Computed values

CsTlZnSiTe4 (space group C2/c), temperature: 300 | r2SCAN | r2SCAN Boltzmann-transport lattice thermal conductivity κl along the best-conducting direction at room temperature 0.29 W m-1 K-1 | mean κ_lat at room temperature with no phonon–isotope scattering (r2SCAN phonon BTE) 0.24 W m-1 K-1 | four-phonon scattering fraction for heat-carrying modes at room temperature from the Boltzmann transport equation with r2SCAN 17.5 % | phonon mean free path at 50% cumulative lattice thermal conductivity at room temperature (BTE, r2SCAN) 7.3 nm | κL along a at room temperature (BTE, r2SCAN) 0.29 W m-1 K-1 | component of the lattice thermal conductivity tensor along b at room temperature (DFT-r2SCAN, BTE) 0.24 W m-1 K-1
CoGePa (space group #62) | r2SCAN | r2SCAN Boltzmann-transport lattice thermal conductivity κl along the best-conducting direction at room temperature 4.62 W m-1 K-1
BiAsO4 (space group I41/amd), temperature: 300 | r2SCAN | r2SCAN Boltzmann-transport lattice thermal conductivity κl along the best-conducting direction at room temperature 4.27 W m-1 K-1 | mean κ_lat at room temperature with no phonon–isotope scattering (r2SCAN phonon BTE) 3.13 W m-1 K-1 | four-phonon scattering fraction for heat-carrying modes at room temperature from the Boltzmann transport equation with r2SCAN 12.8 % | phonon mean free path at 50% cumulative lattice thermal conductivity at room temperature (BTE, r2SCAN) 10.3 nm | κL along a at room temperature (BTE, r2SCAN) 2.55 W m-1 K-1 | component of the lattice thermal conductivity tensor along b at room temperature (DFT-r2SCAN, BTE) 2.55 W m-1 K-1
AsGa3S3 (space group #8), temperature: 300 | r2SCAN+rVV10 | r2SCAN Boltzmann-transport lattice thermal conductivity κl along the best-conducting direction at room temperature 14.08 W m-1 K-1 | mean κ_lat at room temperature with no phonon–isotope scattering (r2SCAN phonon BTE) 13.15 W m-1 K-1 | four-phonon scattering fraction for heat-carrying modes at room temperature from the Boltzmann transport equation with r2SCAN 5.5 % | phonon mean free path at 50% cumulative lattice thermal conductivity at room temperature (BTE, r2SCAN) 111.8 nm | κL along a at room temperature (BTE, r2SCAN) 12.65 W m-1 K-1 | component of the lattice thermal conductivity tensor along b at room temperature (DFT-r2SCAN, BTE) 12.16 W m-1 K-1
BeMg3Te4 (space group #215), temperature: 300 | r2SCAN+rVV10 | r2SCAN Boltzmann-transport lattice thermal conductivity κl along the best-conducting direction at room temperature 13.45 W m-1 K-1 | mean κ_lat at room temperature with no phonon–isotope scattering (r2SCAN phonon BTE) 14.52 W m-1 K-1 | four-phonon scattering fraction for heat-carrying modes at room temperature from the Boltzmann transport equation with r2SCAN 17.8 % | phonon mean free path at 50% cumulative lattice thermal conductivity at room temperature (BTE, r2SCAN) 111.3 nm | κL along a at room temperature (BTE, r2SCAN) 13.45 W m-1 K-1 | component of the lattice thermal conductivity tensor along b at room temperature (DFT-r2SCAN, BTE) 13.45 W m-1 K-1
half-Heusler GeIrNb, temperature: 300 | r2SCAN | r2SCAN Boltzmann-transport lattice thermal conductivity κl along the best-conducting direction at room temperature 32.38 W m-1 K-1 | mean κ_lat at room temperature with no phonon–isotope scattering (r2SCAN phonon BTE) 34.24 W m-1 K-1 | four-phonon scattering fraction for heat-carrying modes at room temperature from the Boltzmann transport equation with r2SCAN 3.7 % | phonon mean free path at 50% cumulative lattice thermal conductivity at room temperature (BTE, r2SCAN) 66.5 nm | κL along a at room temperature (BTE, r2SCAN) 32.38 W m-1 K-1 | component of the lattice thermal conductivity tensor along b at room temperature (DFT-r2SCAN, BTE) 32.38 W m-1 K-1
AlAsBePo (space group #160), temperature: 300 | r2SCAN+rVV10 | r2SCAN Boltzmann-transport lattice thermal conductivity κl along the best-conducting direction at room temperature 53.51 W m-1 K-1 | mean κ_lat at room temperature with no phonon–isotope scattering (r2SCAN phonon BTE) 47.43 W m-1 K-1 | four-phonon scattering fraction for heat-carrying modes at room temperature from the Boltzmann transport equation with r2SCAN 12.0 % | phonon mean free path at 50% cumulative lattice thermal conductivity at room temperature (BTE, r2SCAN) 199.4 nm | κL along a at room temperature (BTE, r2SCAN) 53.51 W m-1 K-1 | component of the lattice thermal conductivity tensor along b at room temperature (DFT-r2SCAN, BTE) 53.51 W m-1 K-1
GeK4Te4 (space group #218), temperature: 300 | r2SCAN+rVV10 | r2SCAN Boltzmann-transport lattice thermal conductivity κl along the best-conducting direction at room temperature 0.53 W m-1 K-1 | mean κ_lat at room temperature with no phonon–isotope scattering (r2SCAN phonon BTE) 0.53 W m-1 K-1 | four-phonon scattering fraction for heat-carrying modes at room temperature from the Boltzmann transport equation with r2SCAN 7.2 % | phonon mean free path at 50% cumulative lattice thermal conductivity at room temperature (BTE, r2SCAN) 16.9 nm | κL along a at room temperature (BTE, r2SCAN) 0.53 W m-1 K-1 | component of the lattice thermal conductivity tensor along b at room temperature (DFT-r2SCAN, BTE) 0.53 W m-1 K-1
Fe2Nb2SnTe (space group #115), temperature: 300 | r2SCAN+rVV10 | r2SCAN Boltzmann-transport lattice thermal conductivity κl along the best-conducting direction at room temperature 25.28 W m-1 K-1 | mean κ_lat at room temperature with no phonon–isotope scattering (r2SCAN phonon BTE) 25.35 W m-1 K-1 | four-phonon scattering fraction for heat-carrying modes at room temperature from the Boltzmann transport equation with r2SCAN 3.4 % | phonon mean free path at 50% cumulative lattice thermal conductivity at room temperature (BTE, r2SCAN) 48.1 nm | κL along a at room temperature (BTE, r2SCAN) 25.28 W m-1 K-1 | component of the lattice thermal conductivity tensor along b at room temperature (DFT-r2SCAN, BTE) 25.28 W m-1 K-1
niningerite (magnesium sulfide), temperature: 300 | r2SCAN | r2SCAN Boltzmann-transport lattice thermal conductivity κl along the best-conducting direction at room temperature 16.96 W m-1 K-1 | mean κ_lat at room temperature with no phonon–isotope scattering (r2SCAN phonon BTE) 17.87 W m-1 K-1 | four-phonon scattering fraction for heat-carrying modes at room temperature from the Boltzmann transport equation with r2SCAN 21.1 % | phonon mean free path at 50% cumulative lattice thermal conductivity at room temperature (BTE, r2SCAN) 18.1 nm | κL along a at room temperature (BTE, r2SCAN) 16.96 W m-1 K-1 | component of the lattice thermal conductivity tensor along b at room temperature (DFT-r2SCAN, BTE) 16.96 W m-1 K-1
BCu2PmS4 (space group #152), temperature: 300 | r2SCAN | r2SCAN Boltzmann-transport lattice thermal conductivity κl along the best-conducting direction at room temperature 2.03 W m-1 K-1 | mean κ_lat at room temperature with no phonon–isotope scattering (r2SCAN phonon BTE) 2.04 W m-1 K-1 | four-phonon scattering fraction for heat-carrying modes at room temperature from the Boltzmann transport equation with r2SCAN 6.6 % | phonon mean free path at 50% cumulative lattice thermal conductivity at room temperature (BTE, r2SCAN) 41.5 nm | κL along a at room temperature (BTE, r2SCAN) 2.03 W m-1 K-1 | component of the lattice thermal conductivity tensor along b at room temperature (DFT-r2SCAN, BTE) 2.03 W m-1 K-1
Mg2O3Zn (space group #71), temperature: 300, grain: 20 | r2SCAN | r2SCAN Boltzmann-transport lattice thermal conductivity κl along the best-conducting direction at room temperature 19.81 W m-1 K-1 | mean κ_lat at room temperature with no phonon–isotope scattering (r2SCAN phonon BTE) 17.72 W m-1 K-1 | four-phonon scattering fraction for heat-carrying modes at room temperature from the Boltzmann transport equation with r2SCAN 10.6 % | phonon mean free path at 50% cumulative lattice thermal conductivity at room temperature (BTE, r2SCAN) 209.4 nm | κL along a at room temperature (BTE, r2SCAN) 19.81 W m-1 K-1 | component of the lattice thermal conductivity tensor along b at room temperature (DFT-r2SCAN, BTE) 16.34 W m-1 K-1
Al5Ga3O12 (space group #8), temperature: 300 | r2SCAN | r2SCAN Boltzmann-transport lattice thermal conductivity κl along the best-conducting direction at room temperature 25.77 W m-1 K-1 | mean κ_lat at room temperature with no phonon–isotope scattering (r2SCAN phonon BTE) 18.30 W m-1 K-1 | four-phonon scattering fraction for heat-carrying modes at room temperature from the Boltzmann transport equation with r2SCAN 3.7 % | phonon mean free path at 50% cumulative lattice thermal conductivity at room temperature (BTE, r2SCAN) 88.3 nm | κL along a at room temperature (BTE, r2SCAN) 12.89 W m-1 K-1 | component of the lattice thermal conductivity tensor along b at room temperature (DFT-r2SCAN, BTE) 25.77 W m-1 K-1
LaO6SbSn (space group #149), temperature: 300, grain: 20 | r2SCAN | r2SCAN Boltzmann-transport lattice thermal conductivity κl along the best-conducting direction at room temperature 9.34 W m-1 K-1 | mean κ_lat at room temperature with no phonon–isotope scattering (r2SCAN phonon BTE) 8.48 W m-1 K-1 | four-phonon scattering fraction for heat-carrying modes at room temperature from the Boltzmann transport equation with r2SCAN 3.9 % | phonon mean free path at 50% cumulative lattice thermal conductivity at room temperature (BTE, r2SCAN) 32.2 nm | κL along a at room temperature (BTE, r2SCAN) 9.34 W m-1 K-1 | component of the lattice thermal conductivity tensor along b at room temperature (DFT-r2SCAN, BTE) 9.34 W m-1 K-1
BP (boron phosphide) (space group #186), temperature: 300 | r2SCAN+rVV10 | r2SCAN Boltzmann-transport lattice thermal conductivity κl along the best-conducting direction at room temperature 404.09 W m-1 K-1 | mean κ_lat at room temperature with no phonon–isotope scattering (r2SCAN phonon BTE) 404.89 W m-1 K-1 | four-phonon scattering fraction for heat-carrying modes at room temperature from the Boltzmann transport equation with r2SCAN 1.7 % | phonon mean free path at 50% cumulative lattice thermal conductivity at room temperature (BTE, r2SCAN) 623.0 nm | κL along a at room temperature (BTE, r2SCAN) 404.09 W m-1 K-1 | component of the lattice thermal conductivity tensor along b at room temperature (DFT-r2SCAN, BTE) 404.09 W m-1 K-1 [experimental value: BP (F-43m): thermal conductivity 350 W/(m K) (300 K)]
La3Sc5O12 (space group Ia-3d) | r2SCAN | r2SCAN Boltzmann-transport lattice thermal conductivity κl along the best-conducting direction at room temperature 3.78 W m-1 K-1